Formula, Symmetry, Case, Theory, Result, measured
orthorhombic BaSi2, -, "uniaxially strained by +1.5% along [001], zero transverse strain", LDA, calculated lowest direct bandgap 0.942 eV, "BaSi2 (Pnma): smallest direct gap = 1.39 eV (film, 500 nm, 295 K, direct absorption edge from photocurrent spectrum)"
Mg2Zn3Se5, R3m, -, DD-r²SCANH+SOC, calculated band gap Eg 3.13 eV, -
NiO2F2, P-1, on the lattice of PdO2F2, TASK, max. atomic spin moment ms 1.428 Bohr magnetons, -
BaSrAg2P2, P-3m1, -1.2% biaxial strain in the (0001) plane, PBEsol, strain energy Es 3.149 meV per atom; average in-plane stress (tensile positive) -1.794 GPa, -
I3KSr, #63, pressurized to 2 GPa, r²SCAN, cell parameter a 4.607 Å; unit-cell parameter b 14.77 Å; c-axis lattice parameter 11.73 Å; mass density 4.223 g/cc; nearest-neighbor distance averaged over all atoms 3.245 Å; min. Sr–1NN distance 3.176 Å, -
F6RhZn, #148, biaxially strained by +0.8% in the (0001) plane, HSE06, max. atomic spin moment ms 0.796 Bohr magnetons, -
Mo3Nb2Zr, #123, constrained to the TiNb2Mo3 lattice, WC, density of states within about 0.2 eV of the Fermi energy 0.926 states/eV per atom, -
CsLaS2O8, P-3m1, -, r²SCAN+D3(BJ)-ATM, heat of formation -2.28 eV atom⁻¹, -
TiCo4Pt, F-43m, -, PBEsol, elastic stiffness c44 93.55 GPa; max. atomic spin moment ms 1.476 Bohr magnetons; polycrystalline Poisson's ratio ν (Hill average) 0.328; longitudinal sound velocity vl (polycrystalline) 5.593 km s⁻¹; vt (polycrystal) 2.832 km s⁻¹; Debye temperature derived from elastic moduli 413.7 K, -
Ti2Te, P63/mmc, -, HISS, calculated band gap Eg 0.00 eV, -
Al2As3Ga3P2, #8, +2.25% [001]/[010] shear strain, SG4, strain energy Es 1.907 meV per atom; shear stress σs 1.258 GPa, -
YScAg2, P4/mmm, -, PET-MAD-S 1.6 (machine-learned potential), volume 22.0 A^3/atom, -
AlGaHgSc, #47, -, SevenNet-l3i5 (machine-learned potential), volume 18.8 A^3/atom, -
Ag5Ni, #65, -, EAM (force field), volume 16.3 A^3/atom, -
HfTiN2S, I4mm, +1% biaxial strain in the (001) plane, LDA, strain energy Es 2.306 meV per atom; average in-plane stress (tensile positive) 2.104 GPa, -
BaBrPtSr, #11, -, MACE-MPA-0 (machine-learned potential), bulk modulus K 22 GPa, -